Computed values

With HSE06@PBE, we obtain for rock-salt CsCl [Fm-3m] (+1% uniaxial strain along [111], other dimensions held) a calculated E_g of 6.26 eV. Experimentally, unstrained CsCl (Pm-3m) has a band gap of 8.1 eV.
With DFT-PBEsol, we obtain for Lu2CoAl8 [P4/mmm, #123] a DOS near E_F (about ±0.4 eV) of 0.318 states/eV per atom.
Calculations on MnFePd3Ni3 [P4mm, #99] with r²SCAN+rVV10 yield a net magnetization of 1.26 μ_B/atom.
Calculations on SrNbO3 [P4/mbm] (+1.6% uniaxial strain along [001]) with PET-OMat-S (machine-learned potential) yield an energy relative to the unstrained structure of 2.571 meV atom⁻¹ and a uniaxial tensile stress (negative in compression) of 3.783 GPa.
Calculations on Co2P [Fm-3m] with PET-OMat-S (machine-learned potential) (remark: without LO-TO splitting) yield a highest-frequency Γ mode without LO–TO splitting of 401 cm-1.
Calculations on Al5GaP6 [P31m, #157] (-0.8% biaxial strain parallel to (0001)) with GFN1-xTB (tight binding) yield an energy relative to the unstrained structure of 1.371 meV atom⁻¹ and a mean in-plane normal stress in the tension-positive convention of -1.304 GPa.
With DFT-PBE, we obtain for rutile CoF2 a volume per atom of 12.0 Å³ per atom. As measured, it has a volume of 11.69 Å³/atom (diffraction).
Calculations on ZnN2O6 [Pa-3, #205] (-1.5% biaxial strain parallel to (110)) with DFT-PBEsol (remark: doubtful) yield an electron effective mass of 6.75 m_e.
Calculations on Zr2GeSiO8 [I-4, #82] (-2% biaxial strain parallel to (100)) with DFT-PBE (remark: doubtful) yield an electron effective mass of 1.64 m_e.
Calculations on rhombohedral CdSnO3 (+2.4% strain applied along the [0001] axis) with DFT-PBEsol yield a mean strain normal to the load axis of -0.566 %.
With vdW-DF, we obtain for TiReS4 [P-6m2] a calculated E_g of 0.00 eV.
Calculations on vacancy-ordered double perovskite Cs2PbCl6 [Fm-3m] with RPBE yield an electron effective mass of 0.69 m_e.
With DFT (LDA), we obtain for TaMo3Se8 [P-6m2, #187] (+1.6% biaxial strain parallel to (0001)) (remark: doubtful) a DOS near E_F (about ±0.4 eV) of 0.199 states/eV per atom.
With DFT (LDA), we obtain for NbVW2 [Cm, #8] (remark: doubtful: it includes the strain energy of another functional's geometry) an energy per atom referenced to the P2/m-ordered phase with 50% unlike pairs of -0.714 meV atom⁻¹.
With DFT-r2SCAN, we obtain for ordered Sn0.25Si0.75O2 [P3, #143] (under 1.5 GPa pressure) a calculated E_g of 4.21 eV.
With DFT (LDA), we obtain for MgPb2S2Se [Immm, #71] an electron effective mass of 0.20 m_e.
Calculations on LaTaO4 [P-4m2, #115] with DFT-PBE yield a calculated lowest direct band-gap energy E_dir of 2.583 eV.
Calculations on HfCo5NiGe6 [Cmm2, #35] with DFT-r2SCAN (remark: doubtful: the run may have ended in a false, metastable or unconverged electronic or spin state) yield a longest Hf–neighbour distance in the first coordination sphere of 3.204 Å.
With DFT-PBEsol, we obtain for TaVCN [R3m] an E_f of -0.90 eV per atom.
Calculations on InAl2AsP2 [Cm, #8] with DFT-r2SCAN (remark: doubtful) yield an electron effective mass of 0.34 m_e.
With DFT-PBE, we obtain for YSc2InN4 [I4/mmm, #139] (-2.4% strain applied along the [110] axis) an electron effective mass of 0.32 m_e.
With MACE-MPA-0 (machine-learned potential), we obtain for Y2ZnO4 [R3m, #160] (remark: without LO-TO splitting) a highest-frequency Γ mode without LO–TO splitting of 576 cm-1.
Calculations on CdInAlO4 [R3m, #160] (under 1.5 GPa pressure) with DFT-PBE yield a lattice constant a of 3.348 Å, a unit cell dimension c of 27.21 Å, a crystallographic density D_x of 6.000 g/cc, an avg. NN distance r_NN of 2.012 Å, a shortest bond length from O to its first coordination sphere of 1.852 Å and a longest O–neighbour distance in the first coordination sphere of 2.231 Å.
With DFT-PBEsol, we obtain for spinel Na2WO4 (+2.4% biaxial strain parallel to (001)) a calculated lowest direct band-gap energy E_dir of 4.796 eV.